Computed values

Cu3ZrO5 [P6_3/mmc, hexagonal] was studied in r2SCAN, where its energy of formation equals -1.4 eV per atom.
Within r2SCAN+rVV10, Pb5Ti6SnO18 [P4mm, tetragonal] is found to have an energy of formation of -2.6 eV per atom.
Ta2MoN [P4/nmm, tetragonal] was studied in r2SCAN, where its energy of formation equals -0.7 eV per atom.
InGe2 [I4_1/amd, tetragonal] was studied in r2SCAN, where its energy of formation equals 0.1 eV per atom.
Within r2SCAN, K4CdSbP [R3m, rhombohedral] is found to have an energy of formation of -0.5 eV per atom.
Within r2SCAN, tungsten tetraboride [Immm, orthorhombic] is found to have an energy of formation of -0.1 eV per atom.
MnRu3 [P6_3/mmc, hexagonal] was studied in r2SCAN, where its energy of formation equals 0.0 eV per atom.
Within r2SCAN+rVV10, Cr2NbN2 [P-3, trigonal] is found to have an energy of formation of -0.6 eV per atom.
Within r2SCAN, Ca2Y2O5 [P-1] is found to have an energy of formation of -3.5 eV per atom.
Ni2TeS [P1, triclinic] was studied in r2SCAN+rVV10, where its energy of formation equals -0.3 eV per atom.
Within r2SCAN+rVV10, YScHfSe5 [P2_1/c, monoclinic] is found to have an energy of formation of -1.8 eV per atom.
Ga4Sn5O16 [C2/m, monoclinic] (spin polarization neglected) was studied in r2SCAN+rVV10, where its energy of formation equals -2.0 eV per atom.
Within r2SCAN, Nb3Pd4C3 [P4/nmm, tetragonal] is found to have an energy of formation of -0.4 eV per atom.
Within r2SCAN+rVV10, Y2PtSe4 [P4_2/mnm, tetragonal] is found to have an energy of formation of -1.6 eV per atom.
Within r2SCAN+rVV10, K3LaBi2Se6 [C2/m] is found to have an energy of formation of -1.3 eV per atom.
Within r2SCAN, MoAlB MAB phase is found to have an energy of formation of -0.5 eV per atom. As measured, it has a formation enthalpy of -0.456 eV/atom (layered orthorhombic MoAlB, ceramic, 298 K, thermal analysis and calorimetry with literature data for MoB and Al).